Q: What does GGA-PBEsol give for As2Bi3La6Sb (C2/m)?
A: The density of states within about 0.4 eV of the Fermi level is 0.237 states/eV per atom.

Q: What does GGA-PBEsol give for C2TcU (Pnma) (+4.5% shear, axes [001] and [100])?
A: The density of states within about 0.4 eV of the Fermi level is 1.135 states/eV per atom, the energy relative to the unstrained cell is 11.40 meV/atom and the shear stress is 7.065 GPa.

Task: estimate the MS-B86bl result for As2Se2TiZr (Imm2).
Answer: density of states within about 0.4 eV of the Fermi level 0.222 states/eV per atom

Q: What does rev-vdW-DF2 give for AgAs6C8Cu (Cm)?
A: The density of states within about 0.4 eV of the Fermi level is 0.256 states/eV per atom.

Experiment gives Ba2MnO6Te (Fm-3m) an ordered moment of 4.34 μB (for Mn, 2.1 K, neutron powder diffraction).
Q: What does GGA-PBEsol give for Ba2MnO6Te (P4/mmm) (P4/mmm ordering, 33% unlike pairs)?
A: The density of states within about 0.4 eV of the Fermi level is 0.122 states/eV per atom, the spin polarisation near the Fermi level is 41.68 %, the largest spin moment on one atom is 3.072 μB and the energy relative to the Fm-3m order is 7.608 meV/atom.

Task: estimate the GGA-PBEsol result for In5GaTe8 (I-4).
Answer: density of states within about 0.4 eV of the Fermi level 0.281 states/eV per atom

Q: What does SCAN give for IrTi (Pmma)?
A: The density of states within about 0.4 eV of the Fermi level is 0.743 states/eV per atom.

Q: What does HSE give for AsIn3NSb (Cm)?
A: The density of states within about 0.4 eV of the Fermi level is 0.143 states/eV per atom.

Task: estimate the r²SCAN result for Zn3HfRh8 (P3m1).
Answer: density of states within about 0.4 eV of the Fermi level 0.661 states/eV per atom

Q: What does HISS give for Cu2FePd (I-4m2) (ferromagnetic alignment)?
A: The density of states within about 0.4 eV of the Fermi level is 0.254 states/eV per atom, the spin polarisation near the Fermi level is -21.34 % and the largest spin moment on one atom is 3.504 μB.

Task: estimate the optB86b-vdW result for FePd2Pt (P3m1) (ferromagnetic alignment).
Answer: density of states within about 0.4 eV of the Fermi level 1.008 states/eV per atom, spin polarisation near the Fermi level -10.26 % and largest spin moment on one atom 2.916 μB

Task: estimate the GGA-PBEsol result for AgGe2Te3 (C2/c) ((010) in-plane biaxial strain of +2%).
Answer: density of states within about 0.4 eV of the Fermi level 0.439 states/eV per atom, energy relative to the unstrained cell 5.863 meV/atom and mean in-plane stress, positive in tension 1.911 GPa